PET-OMat (a learned potential that was trained on PBE), at its own relaxed structure and not DFT's run on isoferroplatinum (FePt₃) finished: average volume per atom = 14.9 A^3/atom; vs expt.: volume = 14.42 Å³/atom (diffraction)
PBE+D3 run on gadolinium hexaboride (Pm3̄m, #221) finished: compression modulus = 176 GPa; vs expt.: bulk modulus = 190 GPa (single crystal, 298 K, X-ray compression)
AM05 run on HoRh intermetallic (Pm3̄m, #221) finished: lattice parameter along the a axis = 3.355 angstrom; vs expt.: a = 3.388 Å (diffraction)
DFT-PBEsol run on blue vitriol (CuSO₄·5H₂O) finished: heat of formation = -1.13 eV per atom; vs expt.: formation enthalpy = -544.45 kcal/mol for CuSO4(H2O)5, or -1.1243 eV/atom (chalcanthite, 298 K)
r2SCANh run on Ba₅In₄Te₄S₇ (Imm2, #44) finished: computed minimum direct band gap = 2.20 eV; vs expt.: band gap = 2.13 eV (optical absorption edge)
vdW-DF2 run on EuCd₂P₂ (europium cadmium phosphide) (P3̄m1, #164) finished: computed band gap Eg = 0.00 eV; vs expt.: band gap = 1.23 eV (4 K, infrared transmission edge)
PBE+D3 run on BaNd₂CuO₅ (barium neodymium copper oxide) (P4/mbm, #127) finished: high-frequency dielectric constant = 5.60
AM05 run on AuCl3 (P21/c) (remark: it relaxed far from the starting structure) finished: average volume per atom = 69.3 A^3/atom; vs expt.: volume = 26.81 Å³/atom (diffraction)
r2SCAN+D3 run on BaAg2SnS4 (I222) finished: lattice parameter along the a axis = 6.851 angstrom, unit-cell edge length b = 7.137 angstrom, lattice constant c = 8.087 angstrom; vs expt.: a = 6.885, b = 7.122, c = 8.136 Å (single crystal, single-crystal X-ray diffraction, on the paper's own axes)
G0W0 from r2SCAN run on alpha-NaFeO2-type KBiSe₂, on the r2SCAN+rVV10 structure finished: computed band gap Eg = 2.00 eV; vs expt.: band gap = 1.09 eV (powder, diffuse reflectance)
HSEsol run on PdSe (P42/mbc) finished: average volume per atom = 19.3 A^3/atom; vs expt.: volume = 19.50 Å³/atom (153 K, diffraction)
revPBE+D3 run on trieuropium tetrasulfide (I4̄3d, #220) finished: heat of formation = -2.14 eV per atom
r2SCANh run on B2 thallous bromide finished: average volume per atom = 31.9 A^3/atom; vs expt.: volume = 31.52 Å³/atom (diffraction)
r2SCAN+D3 run on skutterudite iridium triarsenide finished: compression modulus = 149 GPa; vs expt.: bulk modulus = 150 GPa (skutterudite)
revTPSS run on Cr₅Ge₃ (chromium germanide) (I4/mcm, #140) finished: average volume per atom = 12.7 A^3/atom
LAK run on CeSn3 (Pm-3m) (remark: in its own antiferromagnetic order) finished: magnetic moment = 0.00 Bohr magnetons per atom